Within r²SCAN, the Cu1 Pt1 Y1 (101) surface (space group Pnma) is found to have a surface energy of 1.3 J/m².

LiB6C (space group Amm2) was studied in r2SCAN+rVV10, where its volume equals 7 Å³ per atom.

Within r²SCAN, BaSnO3 (barium tin oxide) (space group R-3) is found to have a volume of 16 Å³ per atom. In the lab, BaSnO3 (Pm-3m) shows a volume of 13.87 Å³/atom (diffraction).

Within r²SCAN, the Ca4 O11 Ti4 (112) surface (space group P1) is found to have a surface energy of 1.1 J/m².

Within r²SCAN, Co1 Rh2 Sn1 (space group I4/mmm) is found to have a calculated band gap of 0.0 eV.

Within r2SCAN+rVV10, Ba2 Bi2 O5 (space group P21/c) is found to have a density of 7.79 g/cm³, an energy above competing phases of -37 meV/atom and a cohesive energy of 4.80 eV/atom.

The (130) surface of GeSe2 (space group Ibam) was studied in r2SCAN+rVV10, where its surface energy equals 0.1 J/m².

Ir1 O4 Sc1 (space group P21/c) was studied in r²SCAN, where its largest atomic moment equals 0.68 μB, its magnetisation equals 0.00 T and its lead of parallel spins over the best other order equals -47 meV per magnetic atom.